At the r2SCAN meta-GGA level, the (10-10) surface of NiMoP2 (space group P63/mmc) (11.6 Å film) shows a workfunction of 5.0 eV. Experimentally, Ta2O5 (Amm2) has a band gap of 4.0 eV (powder, diffuse reflectance). According to vdW-DF, Ta2O5 (space group Cmmm) has a calculated minimum direct energy gap of 2.837 eV. At the MACE-MPA-0+D3(BJ) (machine-learned potential) level, Y7ScIn4N12 (space group I4/mmm) shows a cell volume per atom of 14 A^3/atom. At the PET-OMat-S (machine-learned potential) level, TaAl12 (space group Im-3) shows a lowest optical-branch frequency at the BZ center (negative for an imaginary mode) of 118.5 1/cm. At the HSE06 hybrid DFT level, the (11-20) surface of Al2AsSb (space group R3m) (10.4 Å film) shows an E_vac − E_CBM of 4.3 eV. At the r²SCAN+D3(BJ) level, Li8BC7 (space group C2/m) (far pair) shows a M_tot per cell of 2 Bohr magnetons and a largest local magnetic moment (spin contribution) of 0.149 Bohr magnetons. According to r2SCAN meta-GGA, C(N) (next to 3 Ga and 1 Sc) in Ga2ScN3 (space group P63mc) (1/24 substitution) has a M_tot per cell of 1 Bohr magnetons and a largest local magnetic moment (spin contribution) of 0.449 Bohr magnetons. At the DFT (PBE) level, a (11-20)-oriented bismuth antimonide surface (space group R3m) (6.7 Å thick) shows an E_vac − E_CBM of 4.3 eV. According to DFT (PBE), a (110)-oriented MgSnS2 surface (space group P4/mmm) (5.6 Å thick) has an IP of 3.9 eV. At the MACE-MPA-0 (machine-learned potential) level, a neutral Be-on-As antisite in K2Be2AsP (space group P-6m2) (24-atom cell, from the pure elements) shows a defect formation energy of 4.3 eV. According to r2SCAN meta-GGA, the (10-10) surface of Pb4S3Se (space group R-3m) (3.6 Å film) (remark: doubtful: it includes the strain energy of another functional's geometry) has a surface energy γ of 0.5 J/m². According to r2SCAN meta-GGA, a (001)-oriented FeSi-type ruthenium monosilicide surface (7.1 Å thick) has a workfunction of 4.6 eV. According to DFT (PBEsol), Zn2HfO4 (space group Fd-3m) has a cell volume per atom of 12 A^3/atom. At the r2SCAN meta-GGA level, a neutral Si vacancy (site 1 of 2) in Nb2Si3C5 (space group Cm) (30-atom cell) shows an avg. 1NN radial relaxation around the defect (+ outward, − inward) of 0.336 Å and a greatest distance moved by any host atom of 0.440 Å. At the MACE-MPA-0 (machine-learned potential) level, Ge(Ga) (site 2 of 2) in ordered Ga0.75Al0.25As (space group P-42m) (-1.2% biaxial strain in the (001) plane, 1/12 doping) shows an energy of substitution of 0.9 eV. Measurements on SnS2 (P-3m1) find an ionisation energy of 6.44 eV (single crystal, 300 K, slight surface contamination, possible band bending, XPS). According to PBE+D3(BJ), a sheet of 2H-SnS2 (space group P-3m1) (2 layers) has an IP of 6.7 eV.